1. Rb$_2$Cu$_2$SiSe$_4$ (C222, #21): r2SCAN+rVV10 theoretical density 4.63 g/cm3, formation energy ΔE$_{cp}$ relative to the most competing phases 55 meV per atom, atomization energy per atom 3.60 eV atom⁻¹
2. Hf$_2$InB (P6$_3$/mmc, #194): phonons alone in r2SCAN, at 300 K electron MFP at room temperature from r²SCAN 5.4 nm
3. RaPd$_2$P$_2$ (P4/mmm, #123): PBEsol with the coupling to phonons electronic heat capacity coefficient γ$_{el}$ 3.48 mJ/(mol K²)
4. Ca$_2$SiI$_6$ (R$\bar{3}$, #148): r2SCAN+rVV10 volume per atom 38 Å^3/atom
5. ScWC$_2$ (P6$_3$/m, #176): PBEsol heat of formation -0.5 eV atom⁻¹
6. TaO$_2$ (P$\bar{4}$2$_1$m, #113): r2SCAN+rVV10 heat of formation -2.9 eV atom⁻¹
7. InTa$_2$S$_4$ (Pmm2, #25): r2SCAN theoretical density 6.50 g/cm3, formation energy ΔE$_{cp}$ relative to the most competing phases 18 meV per atom, atomization energy per atom 5.39 eV atom⁻¹, density of states at the Fermi level 0.36 per eV per atom
8. KSr(CO$_3$)F (P$\bar{6}$m2, #187): HSE06 calculated band gap E$_g$ 5.9 eV [experiment: optical gap 6.36 eV (single crystal, UV transmission cut-off wavelength)]